Simulation summary

PBEsol gives ordered Cd0.25Hg0.75S [P3m1, No. 156] a cell volume per atom of 25.4 A^3/atom. PBE predicts that 4H-SiC (under biaxial strain of +1.5% in the (0001) plane) has a cell volume per atom of 10.8 A^3/atom. As measured, unstrained SiC (R3m) has a volume of 10.34 Å³/atom (diffraction).